First-principles data

formula & symmetry & system & experiment & theory & remark & result \\
\hline
monoclinic GeSO3 & No. 11 & - & - & PBEsol & - & density 3.367 g/cm³; mean distance to the nearest neighbour 1.649 Å; lattice constant a 4.537 Å; lattice constant b 5.238 Å; lattice constant c 6.703 Å; β of the conventional cell 109.0 ° \\
orthorhombic Ba3ZrTi2O9 & No. 38 & -1% biaxial strain in the (001) plane & - & LDA & doubtful: the result may have an error that comes from the set-up or the analysis & hole mass (harmonic mean over directions) 1.250 m_e \\
Bi7AsSe4 & P3m1 & +3% shear strain between [1-100] and [0001] & - & PBE+D3(BJ) & - & mean distance to the nearest neighbour 2.964 Å; shortest distance from Se to its first shell of neighbours 2.912 Å; longest distance from Se to its first shell of neighbours 3.332 Å \\
orthorhombic ordered Hf0.25Zr0.25Ti0.5Si & No. 25 & - & - & r2SCAN & - & lattice constant a 3.667 Å; lattice constant b 7.514 Å; lattice constant c 4.771 Å; density 6.035 g/cm³; mean distance to the nearest neighbour 2.611 Å \\
monoclinic LiGaSe2 & No. 8 & - & LiGaSe2 (Pna21): volume 22.98 Å³/atom (diffraction) & PBE & - & volume 24.2 Å³/atom \\
Cu4AlGa3O8 & P-3m1 & - & - & MACE-MPA-0 (machine-learned potential) & - & volume 11.2 Å³/atom \\
LaZrCoAu & Amm2 & - & - & PET-OMat-S (machine-learned potential) & - & formation energy -0.32 eV/atom \\
monoclinic InGaAlSb3 & No. 8 & - & - & r2SCAN & - & formation energy -0.24 eV/atom \\
ordered In0.375Ga0.625Se & - & 2D sheet, +2% biaxial strain in its plane & - & r²SCAN+D3(BJ) & - & electron affinity 3.96 eV \\
orthorhombic Ca2CdSb & No. 38 & - & - & PBEsol & - & formation energy -0.70 eV/atom \\
orthorhombic SrHfO3 & No. 63 & - & SrHfO3 (Pnma): band gap 6.1 eV (film, spectroscopic ellipsometry) & r2SCAN & - & calculated smallest direct gap 4.578 eV \\
BiTiO3 & Pm-3m & at 2 GPa & - & PBEsol & - & volume 11.9 Å³/atom \\
rhombohedral TiV2RuO6 & No. 146 & +0.5% biaxial strain in the (0001) plane & - & MACE-MPA-0 (machine-learned potential) & - & energy relative to the unstrained cell 0.386 meV/atom; mean in-plane stress, positive in tension 1.166 GPa \\
trigonal InGa2BN4 & No. 156 & at 4 GPa & - & r2SCAN & - & hole mass (harmonic mean over directions) 0.520 m_e \\
monoclinic ordered ScAl0.5Ga0.5O3 & No. 8 & +2.4% biaxial strain in the (010) plane, other dimensions held & - & PBE & - & mean electron effective mass 0.52 m_e \\
In3P2As & P3m1 & - & - & PBEsol & - & volume 26.3 Å³/atom \\
Sc2Pt8GaSb & R3m & - & - & PBEsol & doubtful & lattice constant c 26.09 Å \\
wurtzite AlSb & - & -1.5% uniaxial strain along [0001] & unstrained AlSb (F-43m): volume 28.86 Å³/atom (diffraction) & PET-OMat-S (machine-learned potential) & - & volume 30.0 Å³/atom \\
orthorhombic Ti4CoAl7 & No. 44 & - & - & EAM (force field) & without LO-TO splitting & highest zone-center phonon frequency 300 cm-1 \\
SnSe & - & 2D sheet, on the lattice of GeSe & - & HSE06@PBE & - & ionization energy 4.36 eV \\
trigonal SnReS3Se & No. 156 & - & - & PBE+D3(BJ) & - & lattice constant a 3.446 Å; lattice constant c 23.68 Å; density 6.550 g/cm³; mean distance to the nearest neighbour 2.519 Å; shortest distance from S to its first shell of neighbours 2.416 Å; longest distance from S to its first shell of neighbours 2.586 Å \\
rock-salt PbTe & No. 225 & -2.4% uniaxial strain along [001] & - & r2SCAN & - & energy relative to the unstrained cell 8.261 meV/atom; uniaxial stress, positive in tension -3.299 GPa \\
LiOH & P4/nmm & -1% biaxial strain in the (001) plane & - & HSE06@PBE & - & calculated band gap 6.28 eV \\
CdPbPF & P-6m2 & - & - & LDA & - & density 6.088 g/cm³; mean distance to the nearest neighbour 2.456 Å; lattice constant a 4.868 Å; lattice constant c 4.912 Å; mean distance from the Pb site to its 5 nearest neighbours 2.669 Å \\